Calculated properties

VCrSi4 (space group P2)
functional: r2SCAN
maximum atomic magnetic moment μ_max: 0.92 μB
magnetization: 0.15 T
absolute value of the spin polarization at EF: 71 %
energetic preference for ferromagnetism over the lowest-lying alternative ordering: 9 meV per magnetic atom

Ni₆InTe₂ (space group I4mm)
functional: r2SCAN
remark: the magnetic order is undecided
maximum atomic magnetic moment μ_max: 0.26 μB
magnetization: 0.00 T
absolute value of the spin polarization at EF: 0.00 %
energetic preference for ferromagnetism over the lowest-lying alternative ordering: 0.0 meV per magnetic atom

CaEuAgSi3 (space group Fmmm)
functional: r2SCAN
maximum atomic magnetic moment μ_max: 6.78 μB
magnetization: 0.00 T
absolute value of the spin polarization at EF: 0.00 %
energetic preference for ferromagnetism over the lowest-lying alternative ordering: -7 meV per magnetic atom

TaNi (space group R3̄m)
functional: r2SCAN
remark: the magnetic order is undecided
maximum atomic magnetic moment μ_max: 0.54 μB
magnetization: 0.11 T
absolute value of the spin polarization at EF: 3 %
energetic preference for ferromagnetism over the lowest-lying alternative ordering: 0.0 meV per magnetic atom

C14 Ti₂Ni₃Si
functional: r2SCAN
maximum atomic magnetic moment μ_max: 0.57 μB
magnetization: 0.26 T
absolute value of the spin polarization at EF: 42 %
energetic preference for ferromagnetism over the lowest-lying alternative ordering: 5 meV per magnetic atom

FeCo₂Sn₃ (space group Pmma)
functional: r2SCAN
maximum atomic magnetic moment μ_max: 2.66 μB
magnetization: 0.00 T
absolute value of the spin polarization at EF: 0.00 %

Sc₉Al₃O₂ (space group P3̄m1)
functional: r2SCAN
maximum atomic magnetic moment μ_max: 0.24 μB
magnetization: 0.17 T
absolute value of the spin polarization at EF: 13 %
energetic preference for ferromagnetism over the lowest-lying alternative ordering: 6 meV per magnetic atom

TaCo4Al3 (space group I4/mmm)
functional: r2SCAN
maximum atomic magnetic moment μ_max: 0.77 μB
magnetization: 0.268 T
absolute value of the spin polarization at EF: 45 %
energetic preference for ferromagnetism over the lowest-lying alternative ordering: 19 meV per magnetic atom

Mn₂FeAl₃ (space group P4/mmm)
functional: r2SCAN
maximum atomic magnetic moment μ_max: 2.83 μB
magnetization: 0.44 T
absolute value of the spin polarization at EF: 8 %
energetic preference for ferromagnetism over the lowest-lying alternative ordering: -40 meV per magnetic atom

Ta₆Co₁₆Si₇ G phase
functional: r2SCAN
remark: the magnetic order is undecided
maximum atomic magnetic moment μ_max: 1.11 μB
magnetization: 0.00 T
absolute value of the spin polarization at EF: 0.00 %
energetic preference for ferromagnetism over the lowest-lying alternative ordering: -9 meV per magnetic atom

MnFeGa (space group P6₃/mmc)
functional: r2SCAN
maximum atomic magnetic moment μ_max: 3.49 μB
magnetization: 1.75 T
absolute value of the spin polarization at EF: 70 %
energetic preference for ferromagnetism over the lowest-lying alternative ordering: 29 meV per magnetic atom

NbRhSb (space group Pnma)
functional: r2SCAN+rVV10
maximum atomic magnetic moment μ_max: 0.55 μB
magnetization: 0.00 T
absolute value of the spin polarization at EF: 0.00 %
energetic preference for ferromagnetism over the lowest-lying alternative ordering: -12 meV per magnetic atom

Pd₇Au₃ (space group C2/m)
functional: r2SCAN
remark: the magnetic order is undecided
maximum atomic magnetic moment μ_max: 0.21 μB
magnetization: 0.09 T
absolute value of the spin polarization at EF: 30 %
energetic preference for ferromagnetism over the lowest-lying alternative ordering: 1 meV per magnetic atom

Fe₃Rh₂Ga₃ (space group R3m)
functional: r2SCAN
remark: the magnetic order is undecided
maximum atomic magnetic moment μ_max: 3.10 μB
magnetization: 0.00 T
absolute value of the spin polarization at EF: 0.00 %
energetic preference for ferromagnetism over the lowest-lying alternative ordering: -1 meV per magnetic atom

La5Os2O12 (space group C2/m)
functional: r2SCAN
maximum atomic magnetic moment μ_max: 0.69 μB
magnetization: 0.00 T
energetic preference for ferromagnetism over the lowest-lying alternative ordering: -36 meV per magnetic atom

AlB2-type MnB₂ (space group P6/mmm)
functional: r2SCAN
maximum atomic magnetic moment μ_max: 2.90 μB
magnetization: 0.00 T
absolute value of the spin polarization at EF: 0.00 %
energetic preference for ferromagnetism over the lowest-lying alternative ordering: -212 meV per magnetic atom
expt.: ordered moment 2.6 μB (powder, for Mn, neutron diffraction), saturation moment per atom 0.0633 μB (AlB2 type)

Fe3Ni12Zn (space group P4/mmm)
functional: r2SCAN
maximum atomic magnetic moment μ_max: 3.17 μB
magnetization: 1.144 T
absolute value of the spin polarization at EF: 40 %
energetic preference for ferromagnetism over the lowest-lying alternative ordering: 11 meV per magnetic atom

Ca₂MgNi₁₆ (space group R3m)
functional: r2SCAN
maximum atomic magnetic moment μ_max: 0.68 μB
magnetization: 0.42 T
absolute value of the spin polarization at EF: 70 %
energetic preference for ferromagnetism over the lowest-lying alternative ordering: 53 meV per magnetic atom

Co₄Rh₄Si (space group I4/mmm)
functional: r2SCAN
maximum atomic magnetic moment μ_max: 2.08 μB
magnetization: 1.06 T
absolute value of the spin polarization at EF: 50 %
energetic preference for ferromagnetism over the lowest-lying alternative ordering: 88 meV per magnetic atom

tetragonal Gd₂Mo₃O₁₂
functional: r2SCAN
remark: the magnetic order is undecided
maximum atomic magnetic moment μ_max: 6.86 μB
magnetization: 0.00 T
energetic preference for ferromagnetism over the lowest-lying alternative ordering: 0.0 meV per magnetic atom

HfTaSe₄ (space group P3m1)
functional: r2SCAN+rVV10
maximum atomic magnetic moment μ_max: 0.44 μB
magnetization: 0.00 T
absolute value of the spin polarization at EF: 0.00 %
energetic preference for ferromagnetism over the lowest-lying alternative ordering: -8 meV per magnetic atom

Y₂Cr₂C₃ (space group C2/m)
functional: r2SCAN
maximum atomic magnetic moment μ_max: 0.78 μB
magnetization: 0.00 T
absolute value of the spin polarization at EF: 0.00 %
energetic preference for ferromagnetism over the lowest-lying alternative ordering: -9 meV per magnetic atom

MnPdGe (space group P6̄2m)
functional: r2SCAN
maximum atomic magnetic moment μ_max: 3.90 μB
magnetization: 0.922 T
absolute value of the spin polarization at EF: 1 %
energetic preference for ferromagnetism over the lowest-lying alternative ordering: 9 meV per magnetic atom
expt.: saturation moment per atom 1.167 μB (powder, 6 K, saturation magnetization)

Sc₆Pd₇Al₁₆ (space group Fm3̄m)
functional: r2SCAN
remark: the magnetic order is undecided
maximum atomic magnetic moment μ_max: 0.28 μB
magnetization: 0.08 T
absolute value of the spin polarization at EF: 12 %
energetic preference for ferromagnetism over the lowest-lying alternative ordering: 0.0 meV per magnetic atom

double perovskite Ba₂NiMoO₆ (space group Fm3̄m)
functional: r2SCAN+U
maximum atomic magnetic moment μ_max: 1.72 μB
magnetization: 0.00 T
energetic preference for ferromagnetism over the lowest-lying alternative ordering: -14 meV per magnetic atom
expt.: ordered moment 2.04 μB (for Ni, by neutron diffraction, on a powder)